Computed values

With r²SCAN, we obtain for Pt₂CdGa (P4/mmm) a V/N of 15.9 Å^3/atom.
Calculations on CsRbSb2STe3 (P1) with r²SCAN yield a hole effective mass (harmonic mean over directions) of 1.867 mₑ, a max. Γ phonon freq. (computed cell) of 343.7 cm⁻¹ and an E_mix (ref. Rb₂Sb₂STe₃ and Cs₂Sb₂STe₃, both P1) of -1.303 meV per atom.
Calculations on NaAlSnTe₂Se₂ (C2) with GGA-PBEsol yield an effective mass of electrons of 0.48 mₑ.
With RS-DDH, we obtain for BaTiN₂ (P4/nmm) a calculated band gap Eg of 1.73 eV.
Experimentally, Bi2Se3 (R-3m) has a volume of 28.38 Å³/atom (diffraction). With HSE06+D3(BJ), we obtain for bismuth(III) selenide (Bi₂Se₃) (P-3m1) a V/N of 27.8 Å^3/atom.
With HSE, we obtain for Mn₂InB₂ (Cmmm) a bulk modulus B0 of 213 GPa.
Calculations on Bi₂Sb₂SSeTe₄ (Cm) with optPBE-vdW yield a calculated band gap Eg of 0.47 eV.
With HSE, we obtain for cadmium metatantalate (CdTa₂O₆) (Imm2) (on the lattice of ZnTa2O6) a calculated band gap Eg of 4.44 eV.
With GGA-PBEsol, we obtain for Pb₂GeSi₅ (P3m1) a density of states within about 0.2 eV of the Fermi energy of 0.163 states/eV per atom, a G_VRH of 32.28 GPa, an aggregate Young's modulus Y (VRH) of 82.54 GPa, an elastic constant C11 of 103.8 GPa, an elastic constant C12 of 46.30 GPa and an elastic constant C13 of 31.54 GPa.
With GGA-PBEsol, we obtain for Mg₂ZnCdPt₂O₈ (Imm2) (+1% uniaxial strain along [010]) (remark: doubtful) a low-frequency dielectric constant of 10.4.
Calculations on TaVCu₆Zn₄ (I4/mmm) (+2.4% shear strain between [110] and [001]) with PET-OMAD-S (machine-learned potential) (remark: without LO-TO splitting) yield a highest Γ-point phonon frequency of 260 cm⁻¹.
With DFT-LDA, we obtain for vanadium disulfide (VS₂) (R-3m) (-1.6% biaxial strain in the (0001) plane) a V/N of 15.7 Å^3/atom.
With TM, we obtain for AlB₄N₅ (I-4m2) a formation enthalpy of -1.10 eV per atom.
With GGA-PBEsol, we obtain for KAlS₃ (Cmc2₁) a softest optical mode frequency at q = 0 (negative if unstable) of -146.1 cm⁻¹.
Calculations on RuTeF (P3m1) with r2SCAN+rVV10 yield a softest optical mode frequency at q = 0 (negative if unstable) of 146.5 cm⁻¹.
With r²SCAN, we obtain for PdTl2F6 (Fm-3m) (remark: without LO-TO splitting) a highest Γ-point phonon frequency of 589 cm⁻¹.
Calculations on Zr₂GaSb₃ (P-4m2) with rVV10 (remark: doubtful: it includes the strain energy of another functional's geometry) yield a formation enthalpy of -0.48 eV per atom.
With LDA+U, we obtain for KNa₂VO₈ (I-42m) (remark: doubtful: the cell and its end members may not have kept one structure) an E_mix (ref. K₃VO₈ and Na₃VO₈, both I-42m) of 17.32 meV per atom.
Calculations on PbGe₇ (I-42m) with WC yield a formation enthalpy of 0.09 eV per atom.
Calculations on SnSiC (P-3m1) with GGA-PBEsol yield a bulk modulus B0 of 97 GPa.
Calculations on Cd₂Zn₃S₂Te₃ (R3m) (at 1 GPa) with HSE yield a lattice parameter a of 4.236 Å, a cell parameter along the c axis of 52.22 Å, a theoretical density of 5.328 g cm⁻³, a mean nearest-neighbour distance of 2.546 Å, a shortest Zn–X distance (X in the first shell) of 2.328 Å and a longest center-to-vertex distance in the Zn coordination polyhedron of 2.631 Å.
Calculations on Al₄AsP₃ (P3m1) with DFT-LDA yield a formation enthalpy of -0.56 eV per atom.
Calculations on Sc3FeO (Pm-3m) with r²SCAN yield a net magnetic moment μ of 0.23 μ_B/atom.
Calculations on Ga4P3As (Amm2) with GFN1-xTB (tight binding) yield a V/N of 22.8 Å^3/atom.
With PET-OMat-S (machine-learned potential), we obtain for Co₃RuPd₄Si₄ (I-42m) a formation enthalpy of -0.49 eV per atom.
Calculations on SrCaSe4 (P2/c) with r²SCAN (remark: without LO-TO splitting) yield a highest Γ-point phonon frequency of 244 cm⁻¹.
Calculations on Ca₃Fe₂CuO₆ (C2/m) with r²SCAN yield a density of states within about 0.4 eV of the Fermi energy of 0.105 states/eV per atom, a spin polarisation near the Fermi level of 26.32 %, a max. Γ phonon freq. (computed cell) of 593.1 cm⁻¹, a largest on-site spin moment of 3.191 μ_B and an E_mix (ref. CaCuO₂ and CaFeO₂, both P4/mmm) of -38.73 meV per atom.
Calculations on Sc₂IrPd (Cmmm) with r²SCAN yield a density of states within about 0.4 eV of the Fermi energy of 0.513 states/eV per atom.
Calculations on In6As5N (P31m) (+1% biaxial strain in the (10-10) plane, other dimensions held) with GGA-PBEsol (remark: without LO-TO splitting) yield a highest Γ-point phonon frequency of 464 cm⁻¹.
With HSE, we obtain for CdInAlO₄ (Imma) (on the lattice of MgInAlO4) a calculated band gap Eg of 3.45 eV.
With DFT-LDA, we obtain for AgNi₂Ga (P4/mmm) (remark: doubtful) a Fermi velocity averaged over the Fermi surface of 3.644 10⁵ m/s.
With GW (G₀W₀@r2SCAN), we obtain for SnGeO₄ (I-4m2) (-1.6% biaxial strain in the (001) plane) a calculated band gap Eg of 3.62 eV.